{"compound": "Bi2RuFeO6", "space_group": "C2/m", "system": "at 1.5 GPa", "method": "DFT (r2SCAN)", "lattice constant a [Å]": 5.883, "b lattice parameter [Å]": 5.420, "c lattice constant [Å]": 7.877, "theoretical density [g/cm3]": 8.871, "avg. NN distance rNN [Å]": 2.025, "minimum distance from Fe to its nearest neighbors [Å]": 1.964}
{"compound": "orthorhombic Al1 B7 N8", "space_group": "Amm2", "method": "PBE+D3(BJ)", "ΔEf [eV per atom]": -1.11}
{"compound": "tetragonal magnesium cadmium selenide MgCd₂Se₃", "space_group": "I4̄m2", "method": "HSE06@PBE", "theoretical Eg [eV]": 1.88}
{"compound": "InBiC3N6", "space_group": "R3c", "method": "MACE-MPA-0 (machine-learned potential)", "K0 [GPa]": 66}
{"compound": "Al4Se3S", "space_group": "P3m1", "method": "PET-OMAD-S+D3(BJ) (machine-learned potential)", "remark": "without LO-TO splitting", "top zone-centre optical mode [cm⁻¹]": 468}
{"compound": "orthorhombic zirconium tantalum niobium nitride ZrTaNbN₃", "space_group": "Imm2", "method": "PET-OMat-S (machine-learned potential)", "cell volume per atom [Å³/atom]": 11.3}
{"compound": "GaAlSb2", "space_group": "F-43m", "method": "DFT (PBE)", "ΔEf [eV per atom]": -0.16}
{"compound": "orthorhombic palladium nickel boride Pd₂NiB₃", "space_group": "Cmcm", "system": "under uniaxial strain of +3% in the [010] direction", "method": "CHGNet 0.3.0 (machine-learned potential)", "cell volume per atom [Å³/atom]": 9.9}
{"compound": "In3GaPSb3", "space_group": "Pmm2", "system": "+2.25% biaxial strain in the (001) plane", "method": "DFT (PBEsol)", "remark": "without LO-TO splitting", "top zone-centre optical mode [cm⁻¹]": 267}
{"compound": "HfO2", "space_group": "P42/nmc", "lab value": "HfO2 (phase not stated): band gap = 5.78 eV", "method": "DFT (PBEsol)", "theoretical Eg [eV]": 4.59}
{"compound": "eta2-AlCu", "method": "DFT (r2SCAN)", "shortest distance between copper and a neighbouring atom [Å]": 2.384}
{"compound": "Ga4AlAs5", "space_group": "Cm", "system": "+2% uniaxial strain along [010], other dimensions held", "method": "DFT (PBE)", "energy relative to the unstrained structure [meV/atom]": 3.568, "longitudinal stress in uniaxial tension (+) or compression (−) [GPa]": 2.353}
{"compound": "ZrAl5C6", "space_group": "C2/m", "method": "DFT (r2SCAN)", "theoretical Eg [eV]": 0.00}
{"compound": "orthorhombic germanium(II) telluride (GeTe)", "space_group": "Ibam", "lab value": "GeTe (R3m): density = 6.14 g/cm³", "method": "rVV10", "theoretical density [g/cm3]": 4.460, "avg. NN distance rNN [Å]": 2.816, "lattice constant a [Å]": 10.81, "b lattice parameter [Å]": 13.34, "c lattice constant [Å]": 4.135, "shortest distance between germanium and a neighbouring atom [Å]": 2.816}
{"compound": "L10 IrMn", "space_group": "P4/mmm", "system": "biaxial ε∥ = -2.4%, (110) plane", "lab value": "unstrained IrMn (P4/mmm): volume = 13.53 Å³/atom (diffraction)", "method": "SevenNet-l3i5 (machine-learned potential)", "cell volume per atom [Å³/atom]": 12.7}
{"compound": "tetragonal Fe₄Co₃Ni intermetallic", "space_group": "P4/mmm", "method": "MEAM (force field)", "K0 [GPa]": 205}
{"compound": "orthorhombic scandium indium nitride Sc₅InN₆", "space_group": "Cmmm", "system": "biaxial ε∥ = +1.5%, (100) plane", "method": "DFT (PBE)", "directional harmonic mean hole mass ⟨1/mh*⟩⁻¹ [m₀]": 0.347, "energy relative to the unstrained structure [meV/atom]": 5.836, "average in-plane stress (σxx + σyy)/2 (tensile > 0) [GPa]": 5.273}
{"compound": "PdIr", "space_group": "R-3m", "system": "+2.4% biaxial strain in the (0001) plane", "method": "DFT (PBEsol)", "remark": "doubtful: the average over energy may be far from the value at the Fermi level itself, and can even change the other way", "mean density of states in a window of roughly ±0.2 eV centred on EF [states/eV per atom]": 1.206}
{"compound": "rock salt lithium bromide", "space_group": "Fm3̄m", "lab value": "static permittivity = 13.23 (290 K)", "method": "DFT (r2SCAN)", "low-frequency dielectric constant": 14.3}
{"compound": "InAlN2", "space_group": "P3m1", "system": "+0.75% uniaxial strain along [1-100]", "method": "GLLB-SC", "effective mass of electrons [m₀]": 0.19}
{"compound": "hexagonal CoCu₃ intermetallic", "space_group": "P6₃/mmc", "method": "EAM (force field)", "remark": "without LO-TO splitting", "top zone-centre optical mode [cm⁻¹]": 278}
{"compound": "monoclinic calcium indium carbide CaIn₂C₂", "space_group": "P2/m", "method": "MACE-MPA-0 (machine-learned potential)", "cell volume per atom [Å³/atom]": 18.8}
{"compound": "rhombohedral lead ruthenium phosphide PbRuP₂", "space_group": "R3m", "system": "P = 4 GPa", "method": "revTPSS", "mean density of states in a window of roughly ±0.2 eV centred on EF [states/eV per atom]": 0.604, "avg. Fermi velocity vF [10⁵ m/s]": 4.812}
{"compound": "rhombohedral cesium lithium indium chloride Cs₂LiInCl₆", "space_group": "R3̄m", "method": "HSE06@PBE", "theoretical Eg [eV]": 4.74}